Computed values

ordered Si0.5Sn0.25Ge0.25 (Cc, No. 9), under uniaxial strain of -1% in the [001] direction
functional: r2SCAN
calculated band gap: 0.58 eV

Zn2Ge2P3Sb (C2)
functional: r2SCAN
remark: doubtful
electron effective mass: 0.13 electron masses

Cd3Nb (Pm-3m, No. 221)
functional: AM05
density of states within about 0.2 eV of the Fermi level: 0.442 states/eV per atom
mean Fermi velocity: 4.613 10⁵ m/s

TaAs (I41md)
functional: LDA
volume: 16.8 Å³ per atom

Mg2STe (I-42d), at 1 GPa
functional: r2SCAN
lowest optical phonon at the zone centre (negative if imaginary): 70.62 cm⁻¹
mean lattice thermal conductivity at 300 K: 8.644 W/(m K)
lattice thermal conductivity across the c axis at 300 K: 8.764 W/(m K)
lattice thermal conductivity along the c axis at 300 K: 8.403 W/(m K)
mean lattice thermal conductivity at 300 K with a single isotope of each element: 8.998 W/(m K)

Al4Pt4VTa3 (P-43m, No. 215)
functional: r2SCAN
hole mass (harmonic mean over directions): 0.238 m_e
highest zone-centre vibration of the computed cell: 334.7 cm⁻¹
energy of mixing from TaPtAl and VPtAl in the F-43m structure: 11.10 meV/atom

AlYLi2SeS3 (Pm, No. 6)
functional: r2SCAN
hole mass (harmonic mean over directions): 0.512 m_e

ordered Zr0.5Hf0.5Ru (Fm-3m, No. 225)
functional: PBEsol
formation energy: -0.70 eV per atom

Al2Pd2MgBa (P-3m1, No. 164)
functional: r2SCAN
density of states within about 0.2 eV of the Fermi level: 0.554 states/eV per atom

ordered In0.2Al0.8N (R-3m, No. 166), -0.8% equibiaxial strain in (0001)
functional: HSE06
calculated band gap: 4.29 eV
measured: In0.2Al0.8N (alloy, P63mc): band gap = 4.24 eV (film, along c, 300 K, spectroscopic ellipsometry)

InSiTe3 (C2/m, No. 12)
functional: r2SCAN+rVV10
calculated smallest direct gap: 0.850 eV

PdRb2F3Cl (Amm2, No. 38)
functional: PBEsol
lowest optical phonon at the zone centre (negative if imaginary): 66.77 cm⁻¹
mean electronic relative permittivity: 2.549
long-wavelength refractive index (mean over directions): 1.597

HgNaSbTe4 (I-4, No. 82)
functional: PBEsol
formation energy: -0.09 eV per atom

zinc-blende AlP (F-43m, No. 216), under uniaxial strain of +2.4% in the [111] direction
functional: PBEsol
lowest optical phonon at the zone centre (negative if imaginary): 421.3 cm⁻¹
mean electronic relative permittivity: 8.365
long-wavelength refractive index (mean over directions): 2.892
birefringence (extraordinary less ordinary index): 0.034
measured: unstrained AlP (sphalerite, F-43m): electronic permittivity = 7.5 (derived from refractive index measurements); unstrained AlP (zincblende, F-43m): refractive index = 3 (300 K)

SbTaO4 (Cmc21, No. 36)
functional: r2SCAN
lowest optical phonon at the zone centre (negative if imaginary): 58.29 cm⁻¹
mean electronic relative permittivity: 5.115
long-wavelength refractive index (mean over directions): 2.262
measured: SbTaO4 (stibiotantalite, Pna21): refractive index = 2.46 (single crystal, at 589 nm, greatest principal value)

InBa5 (P4/mmm, No. 123)
functional: PBEsol
formation energy: -0.14 eV per atom